Ta₂O₅ [Pmmn, #59], (010) face, film 6.6 angstroms in thickness by PW91 => computed bandgap 1.77 eV [observed: bulk Ta2O5 (phase not stated): band gap 4.2 eV (300 K)]
MgIn₃ [Pm3̄m, #221], (111) face, film 10.7 angstroms in thickness by GGA-PBE => computed bandgap 0.00 eV
3R-WS₂ [R3m, #160], two-dimensional crystal, 1 layer thick by HSE06 hybrid DFT => computed bandgap 2.43 eV [observed: WS2 (R3m): optical gap 2.12 eV (nanostructure, 1 layer, 12 K, reflection contrast)]
tetradymite-type Sb₂SeTe₂, two-dimensional crystal, 1 layer thick by HSE06 hybrid DFT => computed bandgap 1.01 eV [observed: bulk Sb2SeTe2 (R-3m): band gap 0.34 eV (296 K, optical transmission)]
LiInAg₆O₄ [R3̄m, #166] by HSE06@PBE => computed bandgap 1.35 eV
ordered Sb₂Se₁.₅Te₁.₅ [C2/m, #12], two-dimensional crystal, 2-layer stack by SCAN => computed bandgap 0.35 eV [observed: bulk Sb2Se1.5Te1.5 (alloy): optical gap 0.09 eV (optical properties)]
BaSrZrSnO₆ [Pmmm, #47] by HSE06@PBE => computed bandgap 5.41 eV
RuNiGe4 [R-3m] by GGA-PBEsol => computed bandgap 0.00 eV
SnGe2Se2Te [P3m1], (11-20) surface, 6.2 Å film by GGA-PBE => computed bandgap 0.65 eV
YAlInN₃ [P3m1, #156], (112̄0) face, film 4.8 angstroms in thickness by r2SCAN0 => computed bandgap 1.76 eV
Cd₂MgSe₃ [I4̄m2, #119], (100) face, film 10.7 angstroms in thickness by HSE06@PBE => computed bandgap 2.46 eV
Li₂HfF₆ [P3̄1m, #162], (112̄0) face, film 7.5 angstroms in thickness by WC => computed bandgap 4.08 eV